Calculations on MgZn5O6 (R3) with DFT-PBEsol yield a mh* (harmonic average over directions) of 0.573 m0, a G_Hill of 40.49 GPa, an E_VRH of 110.8 GPa, an elastic stiffness c11 of 198.7 GPa and an elastic stiffness c12 of 120.0 GPa.
With DFT-PBEsol, we obtain for GaAlIn4PAs5 (Cm) an E_f of -0.24 eV/atom.
With SevenNet-l3i5 (machine-learned potential), we obtain for Ni6NbTa (Pmm2) a min. optical phonon freq. at Γ (imag. as negative) of 105.1 cm^-1.
Calculations on Zr2LaNaO6 (P4/mmm) with DFT-PBE (remark: doubtful) yield a conduction-band effective mass of 0.80 m0.
With PET-OMat-S (machine-learned potential), we obtain for RhMgAs2 (R3m) a min. optical phonon freq. at Γ (imag. as negative) of 37.30 cm^-1.
Calculations on hexagonal GeSb4Te7 (P-3m1) with rev-vdW-DF2 yield a D_calc of 6.339 g/cm3, a ⟨dNN⟩ of 3.032 Å, a cell length a of 4.303 Å, a length of lattice vector c of 23.74 Å and an average nearest-neighbor distance at the 6-coordinate Sb site of 3.106 Å. When it is measured, the density is 6.503 g/cm³ (trigonal, calculated from lattice parameters) and a = 4.25, c = 23.852 Å (trigonal).
Calculations on Ge5SiN8 (I-4) (shear strain of +6.75% between the [100] and [001] directions) with DFT-PBE yield a ⟨dNN⟩ of 1.813 Å, a shortest Ge–neighbor distance in the first coordination shell of 1.831 Å and a d_max from Ge to its first coordination shell of 1.909 Å.
Calculations on AlCd2AgS4 (Pmn21) with PET-MAD-S 1.6 (machine-learned potential) yield a volume of 23.3 Å³/atom.
Calculations on BN (F-43m) (+3% biaxial strain in the (111) plane) with DFT-PBEsol yield a min. optical phonon freq. at Γ (imag. as negative) of 944.6 cm^-1, an ε∞ (isotropic average) of 4.692, a direction-averaged n(0) of 2.166 and a Δn (ne − no) of -0.049. When unstrained BN (F-43m) is measured, the electronic permittivity is 4.5. When unstrained BN (cubic, F-43m) is measured, the refractive index is 2.12. When unstrained BN (hexagonal layered (hBN), P63/mmc) is measured, the size of the birefringence is 0.9 (single crystal, at 250 nm, optically negative, imaging spectroscopic ellipsometry).
Calculations on W2Si3C5 (I-4m2) (biaxial ε∥ = -2%, (001) plane) with DFT-PBEsol yield a volume of 11.1 Å³/atom.
With AM05, we obtain for a sheet of CdSnSSe (remark: doubtful) a valence band maximum below the vacuum level of 4.32 eV.
With DFT-PBEsol, we obtain for Ti2NbN3 (I4/mmm) a density of states within about 0.2 eV of the Fermi energy of 0.420 states/eV per atom.
Calculations on NbVBa2O6 (P4/mmm) (uniaxial [001] strain of +0.75%) with DFT-PBEsol (remark: doubtful) yield a highest spin magnetic moment among all atomic sites of 1.383 μB.
With DFT-PBE, we obtain for Bi2GaTl (P4/mmm) a volume of 29.6 Å³/atom.
With LAK, we obtain for CoNi2Si6 (Immm) (+2% uniaxial strain along [100]) a density of states within about 0.2 eV of the Fermi energy of 0.131 states/eV per atom, a strain-induced change in total energy of 3.468 meV per atom and an axial stress under uniaxial loading (tensile positive) of 4.256 GPa.
With DFT-PBE, we obtain for FeZnO2 (Pmmm) a D_calc of 6.253 g/cm3, a ⟨dNN⟩ of 2.164 Å, a cell length a of 2.985 Å, a unit-cell parameter b of 3.150 Å, a length of lattice vector c of 4.329 Å and an average nearest-neighbor distance at the 6-coordinate Zn site of 2.168 Å.
With DFT-PBEsol, we obtain for Co3Mn2S2 (R-3m) (-4.5% biaxial strain in the (0001) plane, other dimensions held) a density of states within about 0.2 eV of the Fermi energy of 0.698 states/eV per atom, a DOS spin polarization near EF of 64.40 %, a highest spin magnetic moment among all atomic sites of 3.216 μB, a strain-induced change in total energy of 54.72 meV per atom and an average in-plane stress (tensile positive) of -18.02 GPa.
With DFT-r2SCAN, we obtain for ZrHfN2 (P4/mmm) a min. optical phonon freq. at Γ (imag. as negative) of 175.9 cm^-1.
Calculations on HgCd2F6 (P-3m1) (biaxial ε∥ = +3%, (0001) plane) with DFT-r2SCAN yield a perpendicular strain ε⊥ along the (0001) normal of -3.810 %.
With TASK, we obtain for RuSe2 (Pnnm) a computed minimum direct band gap of 1.391 eV.
Calculations on AgLiClBr (P4/mmm) (biaxial ε∥ = -1.2%, (100) plane) with PBE+D3 yield a computed minimum direct band gap of 3.287 eV.
Calculations on Hf2CaPbO6 (P4/mmm) with SevenNet-l3i5 (machine-learned potential) yield a min. optical phonon freq. at Γ (imag. as negative) of -175.3 cm^-1.
With DFT-PBEsol, we obtain for Mn4Cd3MgO8 (P3m1) (remark: not the ground state; doubtful) a density of states within about 0.4 eV of the Fermi energy of 0.174 states/eV per atom and a DOS spin polarization near EF of 69.12 %.
With DFT-PBEsol, we obtain for In3NP2 (P3m1) (remark: doubtful) a G_Hill of 25.70 GPa, an E_VRH of 69.40 GPa, an elastic stiffness c11 of 110.3 GPa, an elastic stiffness c12 of 59.41 GPa, an elastic stiffness c13 of 54.29 GPa and an elastic stiffness c33 of 139.4 GPa.
With DFT-PBE, we obtain for HfN (Fm-3m) (at the lattice parameters of NbN) a density of states within about 0.2 eV of the Fermi energy of 0.283 states/eV per atom and an average electron speed at the Fermi level of 11.48 10⁵ m/s.
Calculations on Ba2FeTaO6 (P4/mmm) with DFT (LDA) (remark: not the ground state) yield a net magnetic moment μ of 0.39 μB per atom.
With r2SCAN+D3(BJ), we obtain for Ba2N (R-3m) a density of states within about 0.2 eV of the Fermi energy of 0.530 states/eV per atom and an average electron speed at the Fermi level of 3.091 10⁵ m/s.
Calculations on Al3Co2 (R-3m) with PET-OMat-S (machine-learned potential) yield an E_f of -0.23 eV/atom.
Calculations on cubic ZrCaO3 (Pm-3m) with DFT-PBE yield a conduction-band effective mass of 0.53 m0.
With DFT (LDA), we obtain for AlV6Sb (Pm-3) (at the lattice parameters of V6AlAs) a net magnetic moment μ of 0.00 μB per atom.
Calculations on Bi3Ba4 (I-43d) (biaxial ε∥ = -0.75%, (111) plane) with DFT-r2SCAN (remark: doubtful) yield a density of states within about 0.4 eV of the Fermi energy of 0.626 states/eV per atom.
Calculations on SnZrS3Se (P3m1) (biaxial ε∥ = +1.5%, (0001) plane) with r2SCAN+D3(BJ) yield a volume of 24.2 Å³/atom.